Calculations on Na₃Li₃Cl₄I₂ in No. 10 (+1.5% biaxial strain in the (100) plane) with PBEsol yield a unit-cell edge length a of 6.862 angstrom, a b of 4.056 angstrom, a c of 9.837 angstrom, a calculated density of 2.944 g/cm3, a mean nearest-neighbour distance of 2.717 angstrom and a shortest Cl–neighbor distance in the first coordination shell of 2.591 angstrom.
With LAK, we obtain for face-centered cubic rhodium metal an electronic DOS in a window of about ±0.2 eV centered on the Fermi energy of 1.372 states/eV per atom, an average vF of 5.860 10⁵ m/s, a Voigt–Reuss–Hill shear modulus of 140.4 GPa, a modulus of elasticity (Hill average) of 351.2 GPa, a C11 of 362.8 GPa and a C12 of 170.1 GPa. As measured, it has a shear modulus of 150 GPa (298 K), a Young's modulus of 379 GPa (293 K, low reliability), a C11 of 413 GPa (single crystal) and a C12 of 194 GPa (single crystal).
Calculations on NaMnO2 in P-1 with WC yield a net magnetization of 0.00 μ_B/atom.
Calculations on a freestanding sheet of HSnPO₃ (+0.75% uniaxial strain in its plane, at right angles to a shortest lattice vector) with PBEsol yield a calculated direct band gap of 4.134 eV.
Calculations on LiMgN in Pnma with PBEsol (remark: without LO-TO splitting) yield a highest phonon wavenumber at q = 0 (without LO–TO splitting) of 610 cm-1.
Calculations on titanium monosilicide in No. 65 (+1.5% biaxial strain in the (001) plane) with PBEsol yield a lowest optical-branch frequency at the BZ center (negative for an imaginary mode) of 144.2 cm-1.
Calculations on Al3As2Sb in P3m1 with vdW-DF-cx yield an electron effective mass m* of 0.33 m_e.
Calculations on VSeTe in No. 164 (P-3m1 order with 25% unlike pairs) with LDA yield a net magnetization of 0.26 μ_B/atom.
Calculations on silicon dioxide in No. 5 (+1.2% shear strain between [100] and [010]) with PBE0@PBE yield a calculated direct band gap of 8.307 eV. In experiments on unstrained SiO2 (P42/mnm), the optical gap is 8.75 eV (single crystal, 290 K, optical absorption threshold).
With LDA, we obtain for cesium fluoride in No. 216 a B0 of 22 GPa. As measured, CsF (Fm-3m) has a bulk modulus of 25 GPa.
With PET-OMat-S (machine-learned potential), we obtain for Ba₂TiSnO₆ in No. 123 (+0.75% biaxial strain in the (001) plane) an atomic volume of 14.0 Å³ per atom.
With WC, we obtain for Sr₂AlBiO₆ in No. 123 (remark: doubtful) an electronic DOS in a window of about ±0.2 eV centered on the Fermi energy of 0.060 states/eV per atom.
Calculations on NbSn₃S₈ in No. 65 (at 1.5 GPa) with r2SCAN yield an atomic volume of 21.9 Å³ per atom.
Calculations on TaWN₂ in No. 25 with r2SCAN (remark: without LO-TO splitting) yield a highest phonon wavenumber at q = 0 (without LO–TO splitting) of 603 cm-1.
With PBE, we obtain for lithium aluminum oxide in No. 156 a unit-cell edge length a of 3.065 angstrom, a c of 5.050 angstrom, a calculated density of 2.664 g/cm3, a mean nearest-neighbour distance of 1.783 angstrom and a shortest interatomic distance involving Al of 1.691 angstrom. As measured, LiAlO2 (γ, P41212) has a density of 2.55 g/cm³.
With PBE, we obtain for PrAuCd in No. 194 a calculated density of 10.23 g/cm3, a mean nearest-neighbour distance of 3.009 angstrom, a unit-cell edge length a of 4.930 angstrom, a c of 6.945 angstrom and an average distance from the Cd site to its 3 nearest neighbors of 2.846 angstrom.
Calculations on NbSi₄C₅ in No. 160 with PBE yield an electronic DOS in a window of about ±0.2 eV centered on the Fermi energy of 0.254 states/eV per atom.
With Stillinger-Weber (force field), we obtain for Hg₂SeTe in No. 156 (remark: without LO-TO splitting) a highest phonon wavenumber at q = 0 (without LO–TO splitting) of 206 cm-1.
Calculations on alpha-lead monoxide in No. 129 with LDA (remark: without LO-TO splitting) yield a highest phonon wavenumber at q = 0 (without LO–TO splitting) of 420 cm-1.
With PBE, we obtain for WMoAl₁₀ in No. 149 (-1.5% uniaxial strain along [11-20]) a unit-cell edge length a of 4.909 angstrom, a c of 8.908 angstrom, a calculated density of 4.955 g/cm3, a mean nearest-neighbour distance of 2.752 angstrom, a shortest Mo–neighbor distance in the first coordination shell of 2.747 angstrom and a longest Mo–neighbour distance in the first coordination sphere of 2.852 angstrom.
Calculations on ZrNi₆Ge₃Si₃ in No. 187 with PBEsol yield an electronic DOS in a window of about ±0.4 eV centered on the Fermi energy of 0.578 states/eV per atom.
Calculations on AgNbO3 in Cmcm (+1% uniaxial strain along [001], other dimensions held) with PET-OMAD-S (machine-learned potential) yield a strain energy of 1.228 meV atom⁻¹ and a uniaxial normal stress (compression negative) of 3.278 GPa.
Calculations on BaMnPAs in No. 139 (at 2 GPa) with PBEsol yield an electronic DOS in a window of about ±0.2 eV centered on the Fermi energy of 0.524 states/eV per atom and a largest local spin magnetic moment μ_spin of 2.631 μB.
Calculations on NbReS₄ in No. 187 with vdW-DF-cx yield a net magnetization of 0.02 μ_B/atom.